UCo3 in R-3m, +4.5% biaxial strain in the (0001) plane / DFT (PBEsol) / density of states within about 0.4 eV of the Fermi energy: 1.855 states/eV per atom / energy difference ΔE with respect to the unstrained lattice: 62.36 meV per atom / mean biaxial stress (tension positive): 15.92 GPa
Al₄LaOs in Pmma / BEEF-vdW / density of states within about 0.4 eV of the Fermi energy: 0.428 states/eV per atom
D019 Fe3Ge in P63/mmc, spins 90° spiral / DFT (PBEsol) / density of states within about 0.4 eV of the Fermi energy: 1.129 states/eV per atom / largest atomic spin magnetic moment: 1.832 Bohr magnetons / energy relative to the FM-initialized state: 57.79 meV per Fe atom; vs measured: Fe3Ge (hexagonal kagome, Mn3Sn type, P63/mmc): ordered moment = 2 μB (for Fe)
Fe10CoPd in C2/m / r2SCAN+rVV10 / density of states within about 0.4 eV of the Fermi energy: 0.534 states/eV per atom / electron spin polarization in an energy window around E_F: -51.75 % / largest atomic spin magnetic moment: 3.020 Bohr magnetons